When rhombohedral FeAlF$_{6}$ (R$\bar{3}$, no. 148) is calculated with r²SCAN+U, the volume is 11.6 Å³/atom.

When tetragonal YMgSn (P4/nmm, no. 129) is calculated with PBE, the volume is 25.8 Å³/atom.

We ran PBE on KTe (P-62m) and found that its volume is 44.0 Å³/atom. Experiment gives it a volume of 43.66 Å³/atom (diffraction).

We ran r²SCAN on orthorhombic NdCrS$_{3}$ (Pnma, no. 62) and found that its volume is 19.2 Å³/atom.

When orthorhombic RbTaReO$_{6}$ (Imma, no. 74) is calculated with r²SCAN+rVV10, the volume is 15.1 Å³/atom.

We ran r²SCAN+rVV10 on orthorhombic ScPuS$_{3}$ (Pnma, no. 62) and found that its volume is 21.6 Å³/atom.

We ran r²SCAN on tetragonal ThNCl (P4/nmm, no. 129) and found that its volume is 19.5 Å³/atom.

We ran r²SCAN on BaMn(BO3)2 (R-3) and found that its volume is 11.7 Å³/atom.